Ta6Mn4Au5 intermetallic [Pnnm, No. 58]
functional: DFT (PBE)
volume: 16.7 Å³ per atom

SrCaSn2O6 [I-42m]
functional: SevenNet-l3i5 (machine-learned potential)
volume: 13.4 Å³ per atom

YFeO3 [P63/mmc], +3% biaxial strain in the (0001) plane
functional: DFT (PBEsol)
remark: not the ground state
volume: 12.4 Å³ per atom
measured: unstrained YFeO3 (Pnma): volume 11.19 Å³/atom (diffraction)

indium gallium oxide InGaO3 [Cm, No. 8], -2.4% equibiaxial strain in (010)
functional: DFT (PBEsol)
volume: 11.7 Å³ per atom
measured: unstrained InGaO3 (P63/mmc): volume 11.42 Å³/atom (diffraction)